Simulation summary

- ordered InAs₀.₂₅P₀.₂₅Sb₀.₅ (No. 6), +2% uniaxial deformation along [100]: DFT-PBE lattice constant a 6.454 Å, lattice constant b 4.460 Å, lattice constant c 8.956 Å, density 5.208 g/cm³, mean distance to the nearest neighbour 2.687 Å, shortest distance from In to its first shell of neighbours 2.598 Å
- LaNaNi₄Si₂ (No. 187): PET-OMat-S (machine-learned potential) elastic constant C44 14.58 GPa, Poisson's ratio (Hill average) 0.304, longitudinal speed of sound in a polycrystal 4.539 km/s, transverse speed of sound in a polycrystal 2.408 km/s, elastic Debye temperature 309.1 K
- InGa3Al2P6 (Pm), +1% uniaxial strain along [010]: GFN1-xTB (tight binding) volume 22.6 Å³ per atom
- MnTe₂Zn (No. 166), +1.6% uniaxial deformation along [0001]: DFT-PBEsol density of states within about 0.2 eV of the Fermi level 0.510 states/eV per atom, mean Fermi velocity 4.901 10⁵ m/s, spin polarisation near the Fermi level -2.69 %, largest spin moment on one atom 3.565 μB, energy relative to the unstrained cell 1.224 meV/atom, uniaxial stress, positive in tension 1.054 GPa
- Al₇As₄Sb₃ (No. 160): rev-vdW-DF2 formation energy -0.35 eV per atom
- NaSbTe₂ (No. 166): DFT-PBEsol (remark: without LO-TO splitting) highest zone-center phonon frequency 164 cm⁻¹
- Ca₂O₆SnZr (No. 38): HSE06@PBE calculated band gap 4.97 eV
- MgZnO2 (P-4m2), +2.4% biaxial strain in the (100) plane, other dimensions held: DFT-PBE calculated smallest direct gap 1.700 eV [expt.: MgZnO2 (alloy, P63mc): band gap 4.5 eV (film)]